Simulation summary

| crystal | symmetry | case | functional | remark | result |
|---|---|---|---|---|---|
| calcite-type strontium carbonate | R-3c, #167 | - | an estimate of Ce³⁺'s light (PBEsol ΔSCF and a learned potential's force constants, scaled to measurement) | - | estimated Ce³⁺ 5d→4f emission energy 3.68 eV |
| Zr7Pd3 | P6_3mc, #186 | (11-20)-oriented surface | r²SCAN | - | surface energy σ 1.6 J/m2 |
| Tl2MoO4 | C2 | - | r²SCAN | - | electronic dielectric permittivity εel (r2SCAN meta-GGA) 4.50 |
| Ba16FeGe15Si16 | R3, #146 | - | r²SCANh | the magnetic order is undecided | net magnetic moment μ 0.1 μ_B/atom |